Compound, Symmetry, System, expt., Functional, Remark, Result
NNi2V2, P4/mmm, -, -, PBEsol, -, average DOS within approximately ±0.2 eV of the Fermi level 1.090 states/eV per atom
GePbRh6, P-6m2, -, -, PBEsol, -, average DOS within approximately ±0.2 eV of the Fermi level 0.853 states/eV per atom
Bi2CrS2Te2, -, "ultrathin sheet, +1.5% in-plane biaxial strain", -, PBEsol, -, average DOS within approximately ±0.2 eV of the Fermi level 0.552 states/eV per atom; DOS spin polarization near E_F 99.76 %; largest single-site spin moment (m_max) 3.353 μ_B
Ge2SbTa, R3m, -, -, r2SCAN, -, average DOS within approximately ±0.2 eV of the Fermi level 0.534 states/eV per atom; Fermi-surface average of v_F 3.647 10⁵ m/s
RuRh2CoAl4, P4mm, -, -, PBEsol, -, average DOS within approximately ±0.2 eV of the Fermi level 0.303 states/eV per atom
PtSi, Pm-3m, -, -, PBE, -, average DOS within approximately ±0.2 eV of the Fermi level 0.354 states/eV per atom; Fermi-surface average of v_F 9.195 10⁵ m/s
NiPdSi2, P21/m, -, -, LDA, -, average DOS within approximately ±0.2 eV of the Fermi level 0.300 states/eV per atom
rock-salt CrN, Fm-3m, -, "ordered moment 2.4 μB (for Cr, in the orthorhombic phase below the Néel point, by neutron diffraction)", AM05, not the ground state, average DOS within approximately ±0.2 eV of the Fermi level 0.986 states/eV per atom; Fermi-surface average of v_F 2.941 10⁵ m/s; DOS spin polarization near E_F 36.61 %; largest single-site spin moment (m_max) 1.527 μ_B
A15 GaMo3, -, -1% (001) biaxial strain, -, LDA, -, average DOS within approximately ±0.2 eV of the Fermi level 0.460 states/eV per atom
GeTiW, P-62m, -, -, optB88-vdW, -, average DOS within approximately ±0.2 eV of the Fermi level 0.872 states/eV per atom
Os, P63/mmc, -, -, PBE, -, average DOS within approximately ±0.2 eV of the Fermi level 0.599 states/eV per atom; Fermi-surface average of v_F 7.708 10⁵ m/s
Li5Bi, R32, -, -, PBE, -, average DOS within approximately ±0.2 eV of the Fermi level 0.397 states/eV per atom